{"compound": "HfAg4Zn5", "space_group": "P4/mmm", "method": "PET-MAD-S 1.6 (machine-learned potential)", "shear modulus (VRH average) [GPa]": 27.54, "isotropic Young's modulus in the Voigt–Reuss–Hill (VRH) scheme [GPa]": 75.27, "second-order elastic constant C11 [GPa]": 108.6, "second-order elastic constant C12 [GPa]": 89.14, "second-order elastic constant C13 [GPa]": 89.58, "second-order elastic constant C33 [GPa]": 97.08}
{"compound": "Pt8PdAl2 (100) surface", "space_group": "C2/m", "system": "film 13.3 angstroms in thickness", "method": "optB88-vdW", "calculated E_gap [eV]": 0.0}
{"compound": "Cs2UBr6", "space_group": "Fm-3m", "method": "PET-OMat-S (machine-learned potential)", "enthalpy of formation [eV atom⁻¹]": -1.8}
{"compound": "LaSeO3F (010) surface", "space_group": "P2_1/m", "system": "film 14.7 angstroms in thickness", "method": "HSE", "average nearest-neighbor distance [Å]": 1.910, "film thickness t from the outermost nuclear positions [Å]": 13.37, "shortest interatomic distance [Å]": 1.663}
{"compound": "SnGe2SiSe7S", "space_group": "P1", "method": "GGA-PBEsol", "mh* (harmonic average over directions) [m₀]": 0.453, "shear modulus (VRH average) [GPa]": 10.94, "isotropic Young's modulus in the Voigt–Reuss–Hill (VRH) scheme [GPa]": 27.23, "largest normal-mode wavenumber at the simulation cell's Brillouin-zone center [cm⁻¹]": 501.5, "mixing enthalpy with respect to P2 SnGe2SiSe8 and P2 SnGe2SiS8 [meV per atom]": -2.273, "νH": 0.244}
{"compound": "Ba8CuGa2", "space_group": "C2/m", "method": "GGA-PBEsol", "K0 [GPa]": 15}
{"compound": "CoNiCu", "space_group": "P4mm", "method": "EAM (force field)", "remark": "without LO-TO splitting", "highest phonon wavenumber at q = 0 (without LO–TO splitting) [cm⁻¹]": 309}
{"compound": "Cr3Pd2", "system": "(110) surface slab, about 8 Å thick, with tantalum in place of the outermost chromium", "method": "GGA-PBEsol", "average DOS within approximately ±0.2 eV of the Fermi level [states/eV per atom]": 1.122, "degree of spin polarisation around EF [%]": -4.81, "largest local magnetic moment (spin contribution) [Bohr magnetons]": 0.458}
{"compound": "InGaAlP3 (010) surface", "space_group": "Cc", "system": "film 17.8 angstroms in thickness", "method": "GGA-PBEsol", "surface energy σ [J/m^2]": 0.9}
{"compound": "CrTi2Te4 (110) surface", "space_group": "C2/m", "system": "film 10.8 angstroms in thickness", "method": "TASK", "remark": "doubtful", "workfunction [eV]": 4.7}
{"compound": "Co2Al5", "space_group": "P6_3/mmc", "system": "Pd-on-Al substitution (PdAl) (next to 6 Al and 6 Co), 1-in-20 replacement", "method": "HSE", "average DOS within approximately ±0.4 eV of the Fermi level [states/eV per atom]": 0.254}
{"compound": "MgY2GeO6", "space_group": "R-3", "system": "neutral Ge vacancy (VGe), 40-atom simulation cell", "method": "DSH", "total spin magnetic moment of the cell [Bohr magnetons]": 4}
{"compound": "YRu4Sn6", "space_group": "I-42m", "method": "r²SCAN", "enthalpy of formation [eV atom⁻¹]": -0.3}
{"compound": "IrRhIn2", "space_group": "Fm-3m", "system": "(110) surface, 4.5 Å film", "method": "GGA-PBEsol", "surface energy σ [J/m^2]": 1.5}
{"compound": "YV2Al4 (101) surface", "space_group": "I4/mmm", "system": "film 8.2 angstroms in thickness", "method": "SOGGA", "average DOS within approximately ±0.2 eV of the Fermi level [states/eV per atom]": 0.948}
{"compound": "Ca2YAu3", "space_group": "Cmmm", "system": "neutral Au-on-Y antisite defect (AuY), 24-atom simulation cell", "method": "GGA-PBEsol", "average DOS within approximately ±0.4 eV of the Fermi level [states/eV per atom]": 0.588}
{"compound": "gallium orthovanadate (110) surface", "space_group": "Cmcm", "system": "film 13.8 angstroms in thickness", "method": "HSE03", "calculated E_gap [eV]": 1.5}
{"compound": "Ag2ZnF5", "space_group": "Cmcm", "method": "GGA-PBEsol", "V/N [A^3/atom]": 15}
{"compound": "Ga2B4As3Sb3", "space_group": "P3m1", "system": "Si substituting for B (site 3 of 4), 1 in 12", "method": "HSE", "remark": "doubtful: it includes the strain energy of another functional's geometry", "ΔE_sub [eV]": 1.3}
{"compound": "AlIn2GaP3Sb", "space_group": "Pm", "method": "r2SCAN+rVV10+SOC", "CBM effective mass [m₀]": 0.13}
{"compound": "potassium chloroaurate", "space_group": "P2_1/c", "method": "r²SCAN", "V/N [A^3/atom]": 29, "experiment": "volume 27.61 Å³/atom (diffraction)"}
{"compound": "Al3PAs2 (010) surface", "space_group": "Cmc2_1", "system": "film 10.3 angstroms in thickness", "method": "HSE12", "calculated Eg (direct) [eV]": 2.702}
{"compound": "HoCu2Si2", "space_group": "I4/mmm", "system": "neutral Ho vacancy (VHo), 25-atom simulation cell", "method": "GGA-PBEsol", "average DOS within approximately ±0.4 eV of the Fermi level [states/eV per atom]": 0.982, "degree of spin polarisation around EF [%]": -69.46, "total spin magnetic moment of the cell [Bohr magnetons]": 14.66, "largest local magnetic moment (spin contribution) [Bohr magnetons]": 3.666}
{"compound": "Y6AsSb5", "space_group": "C2/m", "system": "neutral Y-on-Sb antisite defect (YSb) (site 2 of 3), 36-atom simulation cell", "method": "r²SCAN", "average outward displacement of the defect's nearest neighbors [Å]": 0.217, "largest atomic shift in the host crystal [Å]": 0.594}
{"compound": "ZnAl3", "space_group": "C2/m", "system": "Cd-on-Zn substitution (CdZn), 1-in-9 replacement", "method": "r²SCAN", "lattice parameter a [Å]": 4.892, "unit-cell parameter b [Å]": 2.823, "unit-cell edge length c [Å]": 9.291, "average bond length at the dopant site (12 nearest neighbors) [Å]": 2.859, "change in average atomic volume [%]": 1.392}
{"compound": "LiZnCl3", "space_group": "Cmc2_1", "system": "2D slab, number of layers: 2", "method": "DFT-LDA", "CBM effective mass [m₀]": 0.44}
{"compound": "RbO8 (100) surface", "space_group": "C2/m", "system": "film 14.0 angstroms in thickness", "method": "TM", "workfunction [eV]": 4.6}
{"compound": "FeCr2Se4 (110) surface", "space_group": "C2/m", "system": "film 6.8 angstroms in thickness", "method": "HSE", "remark": "doubtful: it includes the strain energy of another functional's geometry", "surface energy σ [J/m^2]": 0.6}
{"compound": "Sb4STe5", "space_group": "Cm", "system": "2D slab, 1L nanosheet", "method": "r2SCAN+D3(BJ)", "remark": "doubtful", "E_vac − E_VBM [eV]": 5.0}
{"compound": "YZr2Ni9", "space_group": "P4/mmm", "method": "GGA-PBEsol", "remark": "doubtful", "average DOS within approximately ±0.4 eV of the Fermi level [states/eV per atom]": 0.463}
{"compound": "cubic strontium titanium trioxide", "system": "Lu-on-Ti substitution (LuTi), 1-in-8 replacement", "method": "GGA-PBEsol", "calculated widest DOS gap near the Fermi level EF [eV]": 1.929, "calculated ε(lowest unoccupied) − ε(highest occupied) [eV]": 0.000, "experiment": "undoped SrTiO3 (Pm-3m): band gap 3.2 eV (298 K)"}
{"compound": "sudovikovite (platinum(IV) selenide)", "system": "Rh-on-Pt substitution (RhPt), 1-in-9 replacement", "method": "HSE06+D3(BJ)", "remark": "doubtful: it includes the strain energy of another functional's geometry", "ΔE_sub [eV]": -0.8}